Task: estimate the rVV10 result for Zr2NbSnS8 (P2/m).
Answer: volume 23 Å³/atom

Q: What does MEAM (force field) give for Co3Al4 intermetallic (I4/mmm) (biaxially strained by +1.5% in the (001) plane) (remark: doubtful: it relaxed to a cell whose proportions differ from the given one's by over 8%)?
A: The volume is 13 Å³/atom.

Q: What does r2SCAN+D3(BJ) give for 3C-AlN?
A: The volume is 10 Å³/atom.
When AlN (P63mc) is measured, the volume is 10.43 Å³/atom (diffraction).

Task: estimate the hybrid DFT (HSE06) result for strontium copper oxide (Sr2Cu2O5) (Pbam) (-3% uniaxial strain parallel to [001]).
Answer: volume 12 Å³/atom

Q: What does r2SCAN+D3(BJ) give for HfZr3STe7 (P3m1) (-0.8% biaxial strain in the (0001) plane)?
A: The volume is 29 Å³/atom.

Q: What does hybrid DFT (HSE06) give for SnCu2Hf2SiAs2 (P-4m2)?
A: The volume is 17 Å³/atom.

Q: What does DFT (r2SCAN) give for Ba4Ge3O10 (I4/mmm)?
A: The volume is 13 Å³/atom.

Task: estimate the DFT-PBEsol result for IrCu3Al3 (R3m).
Answer: volume 13 Å³/atom

Task: estimate the hybrid DFT (HSE06) result for BaAgPO4 (P-42c).
Answer: volume 20 Å³/atom

Q: What does MACE-MPA-0 (machine-learned potential) give for CoNiAgCu intermetallic (Pmm2) (-1% uniaxial strain parallel to [001])?
A: The volume is 13 Å³/atom.

Q: What does DFT-PBEsol give for Y4N2STe2 (C2/m)?
A: The volume is 23 Å³/atom.

Q: What does DFT-PBEsol give for strontium hafnium platinum oxide (Sr2HfPtO6) (Fm-3m) (2.5 GPa)?
A: The volume is 13 Å³/atom.

Q: What does LDA+U give for LiLa2FeO6 (R-3) (-1.5% uniaxial strain along [0001]) (remark: not the ground state)?
A: The volume is 11 Å³/atom.

Q: What does DFT-PBEsol give for vanadium iridium gallium telluride (V3IrGaTe8) (R3m)?
A: The volume is 24 Å³/atom.

Task: estimate the DFT-PBEsol result for RuAl3 intermetallic (P6_3/mmc) (biaxially strained by +1% in the (11-20) plane).
Answer: volume 15 Å³/atom

Task: estimate the PET-OMat-S (machine-learned potential) result for Ni2N (P42/mnm).
Answer: volume 10 Å³/atom